First-principles data

HfTaC<sub>2</sub> (Cm, No. 8) (-3% isotropic strain within the (001) plane) was studied in rSCAN, where its calculated electronic band gap equals 0.00 eV.
Within r²SCAN, IrPt (C2/m, No. 12) (at 8 GPa) is found to have a calculated electronic band gap of 0.00 eV.
Within PBE, ordered Hf<sub>0.25</sub>Zr<sub>0.5</sub>Ti<sub>0.25</sub>O<sub>2</sub> (I-42m, No. 121) is found to have a calculated electronic band gap of 3.45 eV.
PtPdSe3S (P21) was studied in HSE06@PBE, where its calculated electronic band gap equals 0.98 eV.
Within HSE06@PBE, ZrPtSe<sub>4</sub> (P2/c, No. 13) (-1% isotropic strain within the (100) plane) is found to have a calculated electronic band gap of 0.94 eV.
Within PBEsol, Li<sub>5</sub>SbO<sub>5</sub> (C2/m, No. 12) ([001] axis strained uniaxially by +3%) is found to have a calculated electronic band gap of 3.00 eV.
Sn2SeTe (R-3m) (+4.5% uniaxial strain along [1-100], other dimensions held) was studied in LDA, where its calculated electronic band gap equals 0.00 eV.
A nanosheet of GeSb<sub>2</sub>Te<sub>4</sub> was studied in PBEsol, where its calculated electronic band gap equals 0.34 eV.
ordered Nb<sub>0.5</sub>Ta<sub>0.5</sub>S<sub>0.5</sub>Te<sub>1.5</sub> (P3m1, No. 156) was studied in LDA, where its calculated electronic band gap equals 0.00 eV.
ordered Hf<sub>0.5</sub>Zr<sub>0.5</sub>O<sub>2</sub> (P2<sub>1</sub>, No. 4) (+2.4% (001) biaxial strain, out-of-plane dimension fixed) was studied in PW91, where its calculated electronic band gap equals 3.84 eV.
Within PBE, a nanosheet of MoReS<sub>3</sub>Se (-0.5% equibiaxial in-plane strain) is found to have a calculated electronic band gap of 0.00 eV.
Within PBE, Zr<sub>2</sub>PtNi (Amm2, No. 38) (+0.75% isotropic strain within the (001) plane) is found to have a calculated electronic band gap of 0.00 eV.
gamma-GaSe (R3m) (+2% biaxial strain in the (0001) plane) was studied in r2SCAN+D4, where its calculated electronic band gap equals 0.74 eV. In experiments on unstrained GaSe (R3m), the band gap is 2.0 eV.
Within WC, SrTiO<sub>3</sub> (Amm2, No. 38) is found to have a calculated electronic band gap of 1.92 eV. As measured, SrTiO3 (perovskite) has a band gap of 3.2 eV (approximate value).
LuCuO<sub>2</sub> (R-3m, No. 166) (at 1.5 GPa) was studied in HSEsol, where its calculated electronic band gap equals 3.90 eV.
A sheet of Bi2Sb4Se3Te6 was studied in PBE, where its calculated electronic band gap equals 0.68 eV.
Within PBEsol+U, Li<sub>2</sub>TaSbO<sub>6</sub> (R3, No. 146) is found to have a calculated electronic band gap of 3.11 eV.
Within PBEsol, ordered Sn<sub>0.5</sub>Ge<sub>0.5</sub> (F-43m, No. 216) (at 6 GPa) is found to have a calculated electronic band gap of 0.00 eV.
Within RPBE+D3, Cs6AuCuO2 (P-6m2) (-1% biaxial strain in the (0001) plane) is found to have a calculated electronic band gap of 1.67 eV.
MgHf<sub>2</sub>O<sub>5</sub> (Cmcm, No. 63) (-2.4% axial strain along [010] at fixed cross-section) was studied in PBE0@PBE, where its calculated electronic band gap equals 7.52 eV.
ZrSiC<sub>2</sub> (P6<sub>3</sub>mc, No. 186) (-3% isotropic strain within the (0001) plane) was studied in GW (G0W0@PBE), where its calculated electronic band gap equals 0.99 eV.
AgSbTi2O6 (R3) (-1.5% biaxial strain in the (0001) plane) was studied in PBE, where its calculated electronic band gap equals 2.21 eV.
ordered Hf<sub>2</sub>ZrSi<sub>0.5</sub>Ge<sub>0.5</sub>O<sub>8</sub> (P-4m2, No. 115) was studied in HSE06@PBE, where its calculated electronic band gap equals 5.64 eV.
Within revPBE, trigonal Te (P3221) (+0.8% uniaxial strain along [1-100]) is found to have a calculated electronic band gap of 0.27 eV. Experimentally, unstrained Te (P3121) has a band gap of 0.33 eV.